DFT results

Task: estimate the r²SCAN result for InAlO3 [R3m] (remark: doubtful).
Answer: hole eff. mass (directional harmonic avg.) 1.549 m_0

Q: What does GGA-PBE give for LaScSi$_{2}$O$_{7}$ [C2, #5] (-3% biaxial strain parallel to (001))?
A: The V/N is 12.7 Å^3/atom.

Q: What does HSE give for cubic perovskite CsCdBr3 [Pm-3m]?
A: The computed direct band gap is 2.323 eV.
Experimentally, CsCdBr3 (P63/mmc) has an optical gap of 4.1 eV (experimental value quoted from earlier work).

Q: What does r²SCAN give for WC-type VC (biaxially strained by +2% in the (0001) plane, cell otherwise fixed)?
A: The frequency of the lowest Γ-point optical mode (negative values denote imaginary frequencies) is 408.0 1/cm.